formula	symmetry	system	method	remark	result	observed
Cs3BiSbBr9	P3m1	-2.4% uniaxial strain along [1-100]	PET-OMAD-S (machine-learned potential)	-	strain energy per atom 0.955 meV per atom; uniaxial stress (tension positive) -0.358 GPa	-
ordered Sn0.75Ge0.25O2	#71	+0.75% shear strain between [010] and [100]	PBE	-	calculated band gap 0.74 eV	-
Sn2Si3	Imm2	-	PET-OMat-S (machine-learned potential)	-	mean atomic volume 26.1 Å3/atom	-
Al5Ga3Te4Se4	-	nanosheet	PBEsol	-	a-axis length 7.795 Å; cell parameter along the b axis 13.51 Å; average nearest-neighbour interatomic distance 2.521 Å; height difference Δz between the highest and lowest atoms 4.987 Å; distance from aluminum to the closest atom in its first coordination shell 2.474 Å; longest Al bond length in the first coordination shell 2.629 Å	-
ordered Ge0.625Si0.375	#160	+2.25% uniaxial strain along [0001], other dimensions held	LDA	-	electron band mass 0.15 m_0	-
ZrPtS4	-	nanosheet, +2% uniaxial strain in its plane, at right angles to a shortest lattice vector, other dimensions held	PBEsol	without LO-TO splitting	highest Γ-point phonon frequency 327 1/cm	-
Ge2InSbTe5	P3m1	-0.5% uniaxial strain along [11-20]	rev-vdW-DF2	-	a-axis length 4.242 Å; unit-cell edge length c 17.26 Å; ρ_calc 6.316 g/cm³; average nearest-neighbour interatomic distance 2.931 Å; distance from indium to the closest atom in its first coordination shell 2.930 Å; longest In bond length in the first coordination shell 3.138 Å	unstrained Ge2InSbTe5 (trigonal, P-3m1): density = 6.4356 g/cm³ (X-ray density from lattice parameters)
MgHg3Te4	Pm	-	PBEsol	-	mean first-shell distance ⟨R⟩ for the Te site 2.810 Å	-
Hf2ZrSnO8	I-42m	-	mBJ	-	calculated direct gap Eg,dir 5.383 eV	-
rhombohedral bismuth selenide	-	-	PBE+D4	-	frequency of the lowest Γ-point optical mode (negative values denote imaginary frequencies) 43.50 1/cm	-
2H-indium arsenide	-	-	PBE	-	enthalpy of formation -0.24 eV per atom	InAs (F-43m): formation enthalpy = -58.6 kJ/mol (298 K)
Nb2Ru4CuAl3	#38	+1.6% biaxial strain in the (010) plane	LDA	-	density of states within about 0.2 eV of the Fermi energy 0.502 states/eV per atom; strain energy per atom 7.216 meV per atom; direction-averaged in-plane stress σip (positive for tension) 4.999 GPa	-
InSc2AlO6	R3	-	LDA	doubtful: it includes the strain energy of another functional's geometry	enthalpy of formation -3.21 eV per atom	-
ordered Ge0.5Si2.5N4	#82	+1.6% biaxial strain in the (001) plane	GFN1-xTB (tight binding)	-	mean atomic volume 10.8 Å3/atom	-
ordered CdSe0.5Te0.5	#166	+4.5% shear strain between [1-100] and [0001]	r2SCAN	-	average nearest-neighbour interatomic distance 2.852 Å; distance from selenium to the closest atom in its first coordination shell 2.819 Å; longest Se bond length in the first coordination shell 2.914 Å	-
OsPAs	Pmn21	-	PBE	-	calculated direct gap Eg,dir 1.027 eV	-
Co2InCu	Cm	on the lattice of Co2AgCu	BLYP	-	density of states within about 0.2 eV of the Fermi energy 0.926 states/eV per atom; Fermi-surface average of vF 2.470 10⁵ m/s; spin polarization P close to the Fermi level -54.56 %; largest on-site spin moment 1.321 μB	-
W4S5Se3	Pm	+3% biaxial strain in the (001) plane, other dimensions held	GFN1-xTB (tight binding)	doubtful: it relaxed to a cell whose proportions differ from the given one's by over 8%	calculated direct gap Eg,dir 1.477 eV	-
PbFI	-	nanosheet, -0.75% biaxial strain in its plane	PBEsol	-	valence band maximum below the vacuum level 6.48 eV	-
Mn2Pt2GaBi	#160	no spin	PW91	-	density of states within about 0.4 eV of the Fermi energy 1.928 states/eV per atom	-
high-temperature lanthanum borate	-	-1% uniaxial strain along [001]	PBE	-	mean atomic volume 13.0 Å3/atom	unstrained LaBO3 (P21/m): volume = 12.86 Å³/atom (diffraction)
Hg3S2Se	#119	-	PET-OMat-S (machine-learned potential)	-	single-crystal elastic constant C44 23.63 GPa; νH 0.345; polycrystalline longitudinal sound velocity 3.045 km s⁻¹; polycrystalline transverse sound velocity 1.482 km s⁻¹; Debye temperature from elastic constants 162.8 K	-
ZnGa2Se4 (zinc gallium selenide)	#39	-	PET-OMat-S (machine-learned potential)	-	enthalpy of formation -0.63 eV per atom	-
MnCo5Pd2	#156	-	LDA	doubtful	magnetic moment per atom 0.83 μ_B/atom	-
TeSe5	#1	-	PBEsol	-	calculated direct gap Eg,dir 0.252 eV	-
In2GaAlO6	R3	-	RPBE	-	hole effective mass (harmonic mean over directions) 1.971 m_0	-
In3Al2As2Sb3	#44	-1% uniaxial strain along [001]	PBEsol	-	calculated band gap 0.00 eV	-
SiGe	I-4m2	-	r2SCAN	-	a-axis length 3.927 Å; unit-cell edge length c 16.62 Å; ρ_calc 3.913 g/cm³; average nearest-neighbour interatomic distance 2.393 Å	-
MgBr2 (magnesium bromide)	#166	-	PBE+D3	-	mean atomic volume 27.1 Å3/atom	-
ZnSnN2 (zinc tin nitride)	#160	-	PET-OMat-S (machine-learned potential)	-	mean atomic volume 14.0 Å3/atom	-
CuGeSb2S5	#156	+0.5% biaxial strain in the (0001) plane	rev-vdW-DF2	-	εzz (z normal to the (0001) plane) -0.522 %	-
ordered Sn0.25Si0.75	#12	-	LDA	-	density of states within about 0.2 eV of the Fermi energy 0.203 states/eV per atom	-